L12 LuPd3: calculated and measured properties

Band gap
- calculated, PBEsol: 0.00 eV
- calculated, LDA+SOC: 0.00 eV
- calculated, PBE: 0.00 eV
- calculated, PBE+SOC: 0.00 eV
- calculated, AM05: 0.00 eV
- calculated, revPBE: 0.00 eV
- calculated, SCAN: 0.00 eV
- calculated, r²SCAN: 0.00 eV
- calculated, LDA: 0.00 eV
- calculated, rev-vdW-DF2: 0.00 eV
- calculated, r²SCAN+rVV10: 0.00 eV
- calculated, WC: 0.00 eV
- experiment: 0 eV (a metal, no gap)

Lattice constant a
- calculated, r²SCAN: 4.056 Å
- calculated, vdW-DF-cx: 4.025 Å
- calculated, PBE0: 4.065 Å
- calculated, PBEsol: 4.018 Å
- calculated, PBE+D3: 4.032 Å
- calculated, AM05: 4.018 Å
- calculated, revPBE: 4.119 Å
- calculated, PBE: 4.091 Å
- calculated, LAK: 4.145 Å
- calculated, SCAN: 4.028 Å
- calculated, HSE06: 4.064 Å
- calculated, LDA: 3.974 Å
- calculated, vdW-DF3-opt2: 4.048 Å
- calculated, rVV10: 4.117 Å
- experiment: 4.029 Å (diffraction)
- experiment: 4.036 Å (diffraction)

Volume
- calculated, r²SCAN+D4: 16.47 Å³/atom
- calculated, MS2: 16.35 Å³/atom
- calculated, PBE0: 16.79 Å³/atom
- calculated, LDA: 15.73 Å³/atom
- calculated, rVV10: 17.44 Å³/atom
- calculated, LAK: 17.8 Å³/atom
- calculated, HSEsol: 16.2 Å³/atom
- calculated, BLYP: 18.06 Å³/atom
- calculated, PET-OMATPES (a learned potential that was trained on r²SCAN), at its own relaxed structure and not DFT's: 16.53 Å³/atom
- calculated, PBE: 17.12 Å³/atom
- calculated, HSE06: 16.77 Å³/atom
- calculated, optB88-vdW: 16.95 Å³/atom
- calculated, r²SCAN: 16.6 Å³/atom
- calculated, PBEsol: 16.22 Å³/atom
- experiment: 16.43 Å³/atom (diffraction)
- experiment: 16.35 Å³/atom (diffraction)